Cd3Zn5Se4Te4 in Cm, point defect Li_Cd (site 1 of 3), 1 of 9 replaced | HSE (remark: doubtful: the run may have ended in a false, metastable or unconverged electronic or spin state) | calculated widest gap near the Fermi level 0.734 eV | calculated gap between filled and empty levels 0.000 eV | net spin moment of the cell 0.000 μB | largest spin moment on one atom 0.061 μB
Ta2WCN2 in P1, neutral point defect V_W, relative to the pure elements, supercell of 36 atoms | r²SCAN | formation energy 3.70 eV
TiMo3Si2C6 in P3m1, substitutional vanadium on the titanium site, 1 of 4 replaced | r²SCAN+SOC | density of states within about 0.4 eV of the Fermi level 0.435 states/eV per atom
YCu11Zn in P-1, neutral point defect V_Cu (next to 8 Cu and 2 Zn), 26-atom supercell | HSE | density of states within about 0.4 eV of the Fermi level 0.293 states/eV per atom
Ni3V2O8 in Cmce, point defect Pt_Ni (site 2 of 2), 1 of 6 replaced | r²SCAN | calculated widest gap near the Fermi level 0.683 eV | calculated gap between filled and empty levels 0.536 eV [measured: undoped Ni3V2O8 (Kagome staircase, Cmce): band gap = 2.29 eV (single crystal, 300 K, optical absorption)]
NbMo2S2Se4 in Cm, free-standing 2D crystal, 2L | r²SCAN+D3(BJ) | mean distance to the nearest neighbour 2.478 Å | height between the outermost atoms 9.684 Å | mean spacing of the layers 6.297 Å
Ti3CuAl2 in P2/m, neutral Al-on-Cu antisite, 24-atom cell, from the pure elements | GGA-PBEsol | formation energy -0.68 eV
TiO2-II in Pbcn, Re substituting for Ti, 1 in 8 | HSE | lattice constant a 4.533 Å | lattice constant b 5.510 Å | lattice constant c 4.921 Å | mean distance from the doped site to its 6 nearest neighbours 2.001 Å | change in volume per atom 1.337 %